BiAlSb2S6 in R3m; SevenNet-l3i5+D3(BJ) (machine-learned potential); volume 22 Å³/atom
ZrNi2Si2 in I4/mmm, No. 139; HSE06 hybrid DFT; volume 13 Å³/atom; vs experimental value: volume 13.61 Å³/atom (diffraction)
RuAl7 in Pmmm, No. 47; HSE06 hybrid DFT; volume 15 Å³/atom
gray tin (tin), -1% biaxial strain in the (110) plane; DFT (PBEsol); volume 35 Å³/atom; vs experimental value: unstrained Sn (Fd-3m): volume 34.19 Å³/atom (diffraction)
HgTl2SnBr4 in C2/m, No. 12; DFT (PBEsol); volume 32 Å³/atom
BaSrCo2Ga2Sn4 in Amm2, No. 38; DFT (PBEsol); volume 23 Å³/atom
Ag2SnH6 in P-3m1, No. 164; r2SCAN meta-GGA; volume 14 Å³/atom
CaLaPdZn2 in Imm2, No. 44, +2.4% biaxial strain in the (100) plane; DFT (PBEsol); volume 22 Å³/atom
Ca2ZnTe3 in P6322; HSE12; volume 30 Å³/atom
γ′-trinickel aluminide, +2.4% biaxial strain in the (110) plane; EAM (force field); volume 11 Å³/atom
Cd2HgZn3S6 in P3m1, No. 156, -2% biaxial strain in the (10-10) plane; PET-MAD-S 1.6+D3(BJ) (machine-learned potential); volume 22 Å³/atom
BaCa3Zn4Ge4 in C2/m, No. 12; HSE06 hybrid DFT; volume 24 Å³/atom